According to PBE, a freestanding sheet of Hf1 S4 V1 (ΔL/L0 = +1.6% along the in-plane direction orthogonal to a shortest lattice vector, other dimensions clamped) has a calculated E_gap of 0.0 eV.
At the PBEsol level, CaCl2 (space group Fm-3m) shows a lowest zone-centre optic mode frequency (negative when imaginary) of 158.6 1/cm and a mean clamped-ion dielectric constant of 3.224.
According to HSE06@PBE, monoclinic HZO (space group Pc) (ε_biax = -0.5% in the (010) plane) has a calculated direct gap Eg,dir of 5.767 eV.
At the LDA level, Ni4GeSi3 (space group R3) (+1.2% uniaxial strain along [1-100]) shows a calculated E_gap of 0.0 eV.
According to r2SCAN+rVV10, LuBiGa2O6 (space group P-3m1) has a hole effective mass (harmonic mean over directions) of 1.540 m_0.
At the PBEsol level, chromium gallium carbide MAX phase (space group P6_3/mmc) (+1.5% uniaxial strain parallel to [1-100]) shows a volume per atom of 11 A^3/atom.
At the PBE+D3(BJ) level, V2Sn2S7Se (space group P3m1) (+2% uniaxial strain along [11-20]) shows a total magnetic moment per atom of 0.2 μ_B/atom.
At the MACE-MPA-0+D3(BJ) (machine-learned potential) level, orthorhombic aluminium tantalate (space group Cmc2_1) shows a volume per atom of 12 A^3/atom. In the lab, AlTaO4 (C2/m) shows a volume of 11.73 Å³/atom (diffraction).
At the EAM (force field) level, cubic Ni4 Ta1 Ti1 (space group F-43m) shows a bulk modulus B0 of 165 GPa.
According to MACE-MPA-0 (machine-learned potential), orthorhombic Ge2 Pb1 Sn1 (space group Pmm2) (under +4.5% shear between [010] and [100]) has an energy relative to the unstrained structure of 1.490 meV atom⁻¹ and a shear stress τ of 0.348 GPa.
At the GFN1-xTB (tight binding) level, 4H-SiC (space group P63mc) (-1.5% biaxial strain in the (10-10) plane, other dimensions held) shows a hole effective mass (harmonic mean over directions) of 1.060 m_0, an energy relative to the unstrained structure of 8.347 meV atom⁻¹ and an average in-plane stress (σxx + σyy)/2 (tensile > 0) of -8.137 GPa. Experimentally, unstrained SiC (4H, P63mc) has a hole mass of 1 m_e (300 K).
At the PBEsol level, AuAgTe4 (space group P2/c) (-4.5% biaxial strain in the (100) plane, other dimensions held) shows a calculated E_gap of 0.0 eV. Measurements on unstrained AuAgTe4 (P2/c) find a band gap of 0 eV (metallic, no gap).
At the r2SCAN level, trigonal Ge2 Pb1 Se1 Te2 (space group P3m1) shows a calculated direct gap Eg,dir of 0.950 eV.
At the r2SCAN level, monoclinic Hf1 Si4 Ti1 V2 (space group Pm) shows a N(E) within ~0.2 eV of EF of 0.572 states/eV per atom.
At the PBEsol level, orthorhombic Hf3 N8 Si3 (space group Imm2) (with the lattice vectors of Ge3Si3N8) shows a calculated E_gap of 0.9 eV.
According to PBE+D3(BJ), hexagonal Al1 As1 B1 N1 (space group P-6m2) has a lowest zone-centre optic mode frequency (negative when imaginary) of -58.65 1/cm.